First-principles data

Crystal & Symmetry & Case & experiment & Method & Remark & Result \\
\hline
Zr$_{2}$VCN$_{2}$(010) slab & No. 44 & 6.7 Å thick layer & - & r2SCAN meta-GGA & - & work function 2.9 eV \\
Pt$_{5}$GaBi & No. 123 & tin dopant on a bismuth site, site fraction 1/4 & - & r2SCAN meta-GGA & - & substitution energy -1.1 eV \\
LaYMn$_{2}$Al$_{6}$ & No. 225 & - & - & DFT (PBEsol) & - & density of states within about 0.4 eV of the Fermi level 0.387 states/eV per atom; shear modulus (Hill average) 53.03 GPa; Young's modulus (Hill average) 133.7 GPa; highest zone-centre vibration of the computed cell 513.4 cm⁻¹; energy of mixing from LaMnAl3 and YMnAl3 in the Pm-3m structure 2.569 meV/atom; Poisson's ratio (Hill average) 0.260 \\
SrLa3Rh8 & R3m & - & - & HSE06 hybrid DFT & - & density of states within about 0.4 eV of the Fermi level 0.504 states/eV per atom \\
ordered ZrSiTe$_{0.5}$Se$_{0.25}$S$_{0.25}$ & No. 107 & - & - & r2SCAN meta-GGA & - & density 5.702 g/cm³; mean distance to the nearest neighbour 2.708 Å; lattice constant a 5.106 Å; lattice constant c 18.84 Å; mean distance from Se to its 4 nearest neighbours 2.755 Å; mean distance from S to its 4 nearest neighbours 2.699 Å \\
Sn$_{4}$SbP$_{2}$(11$\bar{2}$0) slab & No. 166 & 10.2 Å thick layer & - & HSE06 hybrid DFT & - & calculated band gap 0.0 eV \\
Tl$_{2}$ZrCl$_{4}$Br$_{2}$ & No. 12 & - & - & PBE0 & - & calculated widest gap near the Fermi level 4.881 eV; calculated gap between filled and empty levels 4.881 eV \\
ZrAg2 & I4/mmm & (100) surface, 5.3 Å film & - & HSEsol & - & work function 4.0 eV \\
ordered Hf$_{0.75}$Zr$_{0.25}$Co & No. 166 & - & - & TM & - & density of states within about 0.4 eV of the Fermi level 0.618 states/eV per atom; spin polarisation near the Fermi level 54.34 %; largest spin moment on one atom 1.214 μB \\
LaPd7 & Fm-3m & Ce substituting for La, 1 in 4 & - & PET-OMat-S (machine-learned potential) & - & substitution energy -0.6 eV \\
Ag$_{2}$CdSiS$_{3}$Te(010) slab & No. 8 & 11.8 Å thick layer & - & DFT (PBEsol) & - & electron affinity 4.3 eV \\
SrZnO$_{2}$(100) slab & No. 33 & 9.4 Å thick layer & SrZnO2 (Pnma): band gap 3.95 eV (nanostructure, optical absorption edge) & HSE06 hybrid DFT & - & calculated smallest direct gap 3.241 eV \\
RuCo$_{2}$CuAl$_{4}$ & No. 123 & gold dopant on a cobalt site (site 1 of 2), site fraction 1/8 & - & DFT (PBEsol) & - & substitution energy 0.6 eV \\
ordered W$_{0.25}$Mo$_{0.75}$S$_{0.5}$Te$_{1.5}$ & No. 6 & niobium dopant on a molybdenum site (site 3 of 3), site fraction 1/6 & - & mBEEF & doubtful: it includes the strain energy of another functional's geometry & substitution energy -0.9 eV \\
In2Sb4Se4Te5 & - & Ti substituting for Sb (site 2 of 4) in a sheet, 1 in 8 & - & DFT (PBEsol) & doubtful & work function 4.5 eV \\
MgAgO2 & Cmmm & - & - & SevenNet-0 (machine-learned potential) & - & formation energy -1.3 eV per atom \\